HISS predicts that Ca3CoO in Pm-3m (↑↑↓ spin order) has a magnetic moment per atom of 0.01 Bohr magnetons per atom.
Experiment gives MgF2 (rutile, P42/mnm) a Poisson's ratio of 0.272 (single crystal, 293 K, Hill average from single-crystal constants, ultrasonic pulse). GAM gives fluorite-type MgF2 a νH of 0.369.
rSCAN predicts that Rb2TiClBr5 in I4mm (remark: doubtful) has a hole effective mass (harmonic mean over directions) of 1.272 m₀.
Measurements on unstrained Ta2O5 (Pmmm) find a volume of 12.73 Å³/atom (diffraction). GGA-PBEsol gives Ta2O5 in Pmmn (-1% uniaxial strain along [100]) a V/N of 13.8 Å3/atom.
r²SCAN predicts that Ag2ZnGeSe2Te2 in C2 (at the lattice parameters of Ag2ZnSiSe2Te2) has a mean nearest-neighbour distance of 2.512 Å and an average of the 4 shortest interatomic distances from the Ge site of 2.500 Å.
r²SCAN gives SrN6 in P2_1/m (+1.5% uniaxial strain parallel to [100]) a V/N of 14.4 Å3/atom.
r2SCAN+D3(BJ) predicts that ZnS2C2Se6F6 in R-3 (pressure: 2 GPa) (remark: doubtful: the gap is so narrow that the bands may be crossed or inverted) has a calculated energy gap of 0.02 eV.
GGA-PBEsol predicts that Li2YScS4 in P2/m (at the lattice parameters of Li2YScSe4) has a bulk modulus of 30 GPa.
r²SCAN gives Mg4Zn3CdS8 in C2 a V/N of 21.7 Å3/atom.
PET-OMAD-S (machine-learned potential) predicts that Cd5Cu in Cmmm has a V/N of 18.7 Å3/atom.
r2SCAN+rVV10 predicts that Y3CoAg2 in P4/mmm has a D(E) averaged from about 0.2 eV below to about 0.2 eV above EF of 0.623 states/eV per atom, a spin polarization around the Fermi energy of 12.28 % and a highest spin moment of any atom of 1.535 μ_B.
HSE predicts that ScCrO4 in I4_1/amd (antiferromagnetic order between adjacent (001) planes) has a highest spin moment of any atom of 0.991 μ_B.
PET-OMat-S (machine-learned potential) predicts that Hf4ZrCo5 in P4/mmm has a V/N of 15.8 Å3/atom.
MACE-MPA-0 (machine-learned potential) gives Mn2CuSnS4 in I-42m a lowest optical phonon frequency at Γ (imaginary shown as negative) of 62.48 cm^-1.
rev-vdW-DF2 gives GeS2 in P21/c a calculated minimum direct energy gap of 2.260 eV.
r2SCAN+D3(BJ) predicts that ZrW2Se8 in P-3m1 has a calculated density of 5.694 g/cm³, a mean nearest-neighbour distance of 2.328 Å, a unit-cell parameter a of 7.575 Å, a c-axis length of 6.401 Å and an average of the 4 shortest interatomic distances from the W site of 2.308 Å.
vdW-DF-C09 gives As2SSe2 in R-3m (-1.2% uniaxial strain along [11-20]) a CBM effective mass of 0.14 m₀.
HSE predicts that alpha-rhombohedral B ((11-20) plane strained biaxially by +2.4%, remaining dimensions unchanged) has a mean nearest-neighbour distance of 1.738 Å, a shortest B nearest-neighbour distance of 1.700 Å and a maximum first-shell bond length around boron of 2.065 Å.
Measurements on CdGeAs2 (I-42d) at ambient pressure find a band gap of 0.53 eV. HSE predicts that chalcopyrite CdGeAs2 (pressure: 2 GPa) has a calculated energy gap of 0.66 eV.
GGA-PBEsol predicts that MnFe5Pt6 in Cmmm (remark: not the ground state) has a D(E) averaged from about 0.4 eV below to about 0.4 eV above EF of 0.856 states/eV per atom, a spin polarization around the Fermi energy of -14.06 %, an arithmetic mean of the Voigt and Reuss shear moduli of 102.9 GPa, a polycrystalline Young's modulus (Hill) of 267.0 GPa, a highest spin moment of any atom of 3.450 μ_B and a νH of 0.298.
GGA-PBEsol predicts that KLiNb2S6 in R3 (ε_biax = +1% in the (10-10) plane) has a hole effective mass (harmonic mean over directions) of 0.657 m₀, an E(ε) − E(0) of 0.644 meV/atom and an average in-plane stress (σxx + σyy)/2 (tensile > 0) of 0.493 GPa.
As measured, unstrained Cu2GeSe3 (Cc) has a band gap of 0.81 eV (300 K, optical absorption edge). HSE predicts that Cu2GeSe3 in Cc (+1% uniaxial strain parallel to [100]) has a calculated energy gap of 0.40 eV.
GGA-PBEsol predicts that Ta2Pd4Au3 in C2/m has a D(E) averaged from about 0.2 eV below to about 0.2 eV above EF of 0.325 states/eV per atom.
HSE predicts that LiCdBN2 in I-4m2 has a calculated energy gap of 2.54 eV.